Q: What does MACE-MPA-0 (machine-learned potential) give for yttrium orthoaluminate (R32) (at 4 GPa)?
A: The volume is 11.5 Å³/atom.
In the lab, YAlO3 (P63/mmc) at ambient pressure shows a volume of 12.34 Å³/atom (diffraction).

Task: estimate the PET-OMat-S (machine-learned potential) result for AlZnScC2 (P-4m2).
Answer: volume 13.6 Å³/atom

Task: estimate the PBE result for ordered Sn0.5Ge0.5O2 (Cmmm).
Answer: volume 11.1 Å³/atom

Task: estimate the PBE result for fcc titanium (-1.5% equibiaxial strain in (110)).
Answer: volume 17.1 Å³/atom
Measurements on unstrained Ti (P63/mmc) find a volume of 17.66 Å³/atom (diffraction).

Q: What does r²SCAN give for CrSi2-type tantalum digermanide?
A: The volume is 16.0 Å³/atom.
Experiment gives it a volume of 15.79 Å³/atom (diffraction).

Q: What does r²SCAN give for B2 WMo (Pm-3m) (+0.75% biaxial strain in the (001) plane)?
A: The volume is 15.9 Å³/atom.

Task: estimate the Stillinger-Weber (force field) result for Zn2HgSeTe2 (P3m1).
Answer: volume 27.9 Å³/atom

Q: What does PBEsol give for ordered In0.5Al0.5N (P3m1) (+1.6% equibiaxial strain in (0001))?
A: The volume is 13.2 Å³/atom.

Task: estimate the MACE-MPA-0 (machine-learned potential) result for ZnCd4S3Se2 (R3m) (+0.8% equibiaxial strain in (0001)).
Answer: volume 26.8 Å³/atom

Q: What does PBE give for Cs2PbSnCl6 (P4/mmm)?
A: The volume is 36.9 Å³/atom.

Q: What does PBE give for FeCo3 (Pm-3m)?
A: The volume is 11.2 Å³/atom.

Task: estimate the MS2 result for NbTaN2 (P-6m2).
Answer: volume 10.7 Å³/atom

Q: What does SevenNet-0 (machine-learned potential) give for PZT 50/50 (Pmm2) (-1.5% equibiaxial strain in (100))?
A: The volume is 13.8 Å³/atom.

Q: What does rev-vdW-DF2 give for HfPtS4 (P2/m)?
A: The volume is 20.4 Å³/atom.

Task: estimate the PET-OMat-S+D3(BJ) (machine-learned potential) result for BiNa3Se3 (P2_13) (at 1 GPa).
Answer: volume 23.3 Å³/atom

Q: What does PBE give for Ca2RuNbO6 (I4/m)?
A: The volume is 12.1 Å³/atom.

Q: What does r²SCAN give for GeSi2 (P3m1) (+2% uniaxial strain along [0001])?
A: The volume is 21.2 Å³/atom.

Task: estimate the PET-MAD-S 1.6+D3(BJ) (machine-learned potential) result for RuAsP (Pmn2_1) (-2.25% uniaxial strain parallel to [001]).
Answer: volume 15.2 Å³/atom

Task: estimate the PET-OMat-S (machine-learned potential) result for ScYSi2O7 (C2) (-0.75% equibiaxial strain in (001)).
Answer: volume 12.4 Å³/atom

Q: What does PBEsol give for SiHfO4 (Cmmm)?
A: The volume is 10.1 Å³/atom.
Measurements on SiHfO4 (I41/amd) find a volume of 10.73 Å³/atom (diffraction).

Task: estimate the PET-OMAD-S (machine-learned potential) result for Al4PAs2Sb (Pmm2).
Answer: volume 23.6 Å³/atom

Task: estimate the EAM (force field) result for fluorite-type Al2Cu (Fm-3m).
Answer: volume 15.2 Å³/atom
In experiments on Al2Cu (I4/mcm), the volume is 14.96 Å³/atom (diffraction).

Q: What does PBEsol give for LiScBiNbO6 (Pm)?
A: The volume is 13.3 Å³/atom.

Q: What does AM05 give for ordered Cd0.5Hg0.5Te (Pmc2_1) (+2.4% uniaxial strain parallel to [100])?
A: The volume is 35.4 Å³/atom.

Task: estimate the optB88-vdW result for HfGeSi (Fdd2).
Answer: volume 17.4 Å³/atom

Q: What does r²SCAN+rVV10 give for Ag2HN (R3m)?
A: The volume is 13.0 Å³/atom.

Q: What does PBE give for ordered Sr0.5Ca0.5O (R-3m) (-1.2% uniaxial strain parallel to [0001])?
A: The volume is 15.7 Å³/atom.

Task: estimate the PET-OMAD-S (machine-learned potential) result for zirconium disulfide (Pca2_1).
Answer: volume 19.5 Å³/atom

Q: What does PBEsol give for AlGaIn2N4 (Fmm2) (remark: doubtful: it relaxed to a cell whose proportions differ from the given one's by over 8%)?
A: The volume is 13.0 Å³/atom.

Task: estimate the PBEsol result for Cd3Ta (Pm-3m) (-1% equibiaxial strain in (001)).
Answer: volume 18.5 Å³/atom

Task: estimate the PBE result for Al2CuRu (P4mm).
Answer: volume 13.5 Å³/atom

Q: What does MEAM (force field) give for FeCo (Cm) (+2.4% uniaxial strain parallel to [100])?
A: The volume is 11.6 Å³/atom.
As measured, unstrained FeCo (Pm-3m) has a volume of 11.66 Å³/atom (diffraction).